Computed values

When Ac2SnTe (R-3m) (no spin) is calculated with r²SCAN+rVV10, the formation energy is -1.39 eV per atom.
We ran DFT-PBEsol on hexagonal Pb3Sc5 (P63/mcm) and found that its formation energy is -0.54 eV per atom. Experiment gives Pb3Sc5 (P63/mcm) a formation enthalpy of -490.4 kJ/mol (high-temperature direct synthesis calorimetry).
We ran DFT (r2SCAN) on orthorhombic Cu5La2Pd (Cmcm) and found that its formation energy is -0.27 eV per atom.
When tetragonal DyP3Pd4 (P4/mmm) is calculated with DFT (r2SCAN), the formation energy is -0.80 eV per atom.